TaNbRuCu (P2/m) by r²SCAN+rVV10 → N(E) within ~0.2 eV of EF 0.685 states/eV per atom, average vF 4.925 10⁵ m/s
Nb2GaC (niobium gallium carbide) (R-3m) by HISS → N(E) within ~0.2 eV of EF 0.346 states/eV per atom, average vF 6.139 10⁵ m/s
InGaBi2 (I-42d) by HSE06 → N(E) within ~0.2 eV of EF 0.024 states/eV per atom
Mn2Ge (P63/mmc), under +1.5% shear between [0001] and [11-20] by r²SCAN → N(E) within ~0.2 eV of EF 0.500 states/eV per atom, spin polarization near EF -23.27 %, highest spin magnetic moment among all atomic sites 3.460 μB, strain energy 0.527 meV/atom, shear stress σs 0.823 GPa
ScNb2Ru3 (P4/mmm), on the lattice of YNb2Ru3 by OFR2 → N(E) within ~0.2 eV of EF 0.850 states/eV per atom
Ga3NPAs (P3m1), pressure: 15 GPa by LDA → N(E) within ~0.2 eV of EF 0.083 states/eV per atom
BaMg2Zn2 (Cmmm) by HSE06 (remark: doubtful) → N(E) within ~0.2 eV of EF 0.463 states/eV per atom
TiCoGe (P-62m), +3.6% biaxial strain in the (0001) plane, other dimensions held by WC (remark: doubtful: the average over energy may be far from the value at the Fermi level itself, and can even change the other way) → N(E) within ~0.2 eV of EF 0.839 states/eV per atom
rhombohedral LaFeO3 (R-3c), -3% uniaxial strain along [0001], other dimensions held by r²SCAN+rVV10 → N(E) within ~0.2 eV of EF 0.280 states/eV per atom, spin polarization near EF -24.65 %, highest spin magnetic moment among all atomic sites 3.821 μB, strain energy 8.686 meV/atom, uniaxial stress (tension positive) -7.753 GPa [measured: unstrained LaFeO3 (Pnma): ordered moment = 4.65 μB (for Fe, 43 K, neutron powder diffraction)]
beta-NiMn, +0.8% uniaxial strain parallel to [110] by LDA → N(E) within ~0.2 eV of EF 0.789 states/eV per atom, average vF 3.278 10⁵ m/s, spin polarization near EF -64.78 %, highest spin magnetic moment among all atomic sites 3.355 μB, strain energy -0.151 meV/atom, uniaxial stress (tension positive) 0.539 GPa
SrPtNi (Imma) by HSE06 → N(E) within ~0.2 eV of EF 0.431 states/eV per atom
Ir2ZnAl (P4/mmm) by r²SCAN → N(E) within ~0.2 eV of EF 0.198 states/eV per atom, orientationally averaged unscreened plasma frequency 6.871 eV, free-carrier plasma energy in the ab plane 7.077 eV, ħω_p,c 6.441 eV, ρ0λ averaged over transport directions 11.19 10⁻¹⁶ Ω m², in-plane ρ0 × λ (⊥ c) 10.58 10⁻¹⁶ Ω m²
V6InSb (Pm-3) by WC → N(E) within ~0.2 eV of EF 1.573 states/eV per atom
Ni2AuCd (P4/mmm) by r²SCAN (remark: doubtful: the average over energy may be far from the value at the Fermi level itself, and can even change the other way) → N(E) within ~0.2 eV of EF 0.899 states/eV per atom
Sc3ZnC (Pm-3m) by r²SCAN (remark: doubtful: the average over energy may be far from the value at the Fermi level itself, and can even change the other way) → N(E) within ~0.2 eV of EF 1.188 states/eV per atom
TiF (R-3m), at 6 GPa by SCAN+rVV10 → N(E) within ~0.2 eV of EF 0.303 states/eV per atom, average vF 1.709 10⁵ m/s
TiSi2-type titanium digermanide, (100) in-plane biaxial strain of +1% by r²SCAN → N(E) within ~0.2 eV of EF 0.350 states/eV per atom, strain energy 3.055 meV/atom, average in-plane stress (σxx + σyy)/2 (tensile > 0) 2.874 GPa
TaB (tantalum monoboride) (Cmcm), -0.75% uniaxial strain parallel to [001] by GGA-PBEsol → N(E) within ~0.2 eV of EF 0.213 states/eV per atom, average vF 6.580 10⁵ m/s, strain energy 1.004 meV/atom, uniaxial stress (tension positive) -3.747 GPa
ZrCrAu8 (P4/m) by PBEsol+SOC → N(E) within ~0.2 eV of EF 0.405 states/eV per atom, highest spin magnetic moment among all atomic sites 3.504 μB, largest magnitude of the atomic orbital moment μL 0.039 μB
V4SiC2S (P-6m2) by r²SCAN → N(E) within ~0.2 eV of EF 0.565 states/eV per atom
LuZrTi2P2 (I4mm), (001) in-plane biaxial strain of -0.75% by HSE06 → N(E) within ~0.2 eV of EF 0.454 states/eV per atom, strain energy 1.756 meV/atom, average in-plane stress (σxx + σyy)/2 (tensile > 0) -2.346 GPa
Y2SiSe (P4/mmm), on the lattice of Sc2SiSe by GGA-PBEsol → N(E) within ~0.2 eV of EF 0.225 states/eV per atom, average vF 5.762 10⁵ m/s, orientationally averaged unscreened plasma frequency 3.566 eV, free-carrier plasma energy in the ab plane 3.546 eV, ħω_p,c 3.605 eV, ρ0λ averaged over transport directions 26.64 10⁻¹⁶ Ω m²
KCu2As2 (I4/mmm) by HSE06 → N(E) within ~0.2 eV of EF 0.238 states/eV per atom
2H-NbS2 (P63/mmc), +1.2% biaxial strain in the (0001) plane by rVV10 → N(E) within ~0.2 eV of EF 1.010 states/eV per atom, strain energy 4.056 meV/atom, average in-plane stress (σxx + σyy)/2 (tensile > 0) 2.576 GPa
YIr2Zn (R3m) by WC → N(E) within ~0.2 eV of EF 0.675 states/eV per atom, average vF 3.159 10⁵ m/s
Sc2TeSe (P-6m2) by LDA → N(E) within ~0.2 eV of EF 0.690 states/eV per atom, average vF 3.092 10⁵ m/s, arithmetic mean of the Voigt and Reuss shear moduli 49.98 GPa, Young's modulus (Voigt–Reuss–Hill average) 125.5 GPa, elastic constant C11 126.8 GPa, elastic constant C12 43.81 GPa
Ga2NP (P3m1), (10-10) in-plane biaxial strain of +2.4% by HSE06 (remark: doubtful: the average over energy may be far from the value at the Fermi level itself, and can even change the other way) → N(E) within ~0.2 eV of EF 0.051 states/eV per atom
Ti3NbCN3 (P4/mmm), at the lattice parameters of Ti3HfCN3 by r²SCAN+SOC → N(E) within ~0.2 eV of EF 0.404 states/eV per atom
Ta7W (Cmmm) by LDA (VWN) → N(E) within ~0.2 eV of EF 1.198 states/eV per atom
In4Sb3Se (Pmm2) by LDA → N(E) within ~0.2 eV of EF 0.445 states/eV per atom
HfSi (hafnium monosilicide) (Cmcm) by r²SCAN+SOC → N(E) within ~0.2 eV of EF 0.233 states/eV per atom, average vF 5.148 10⁵ m/s
YZrTi2P2 (I4mm) by PBEsol+U+SOC → N(E) within ~0.2 eV of EF 0.754 states/eV per atom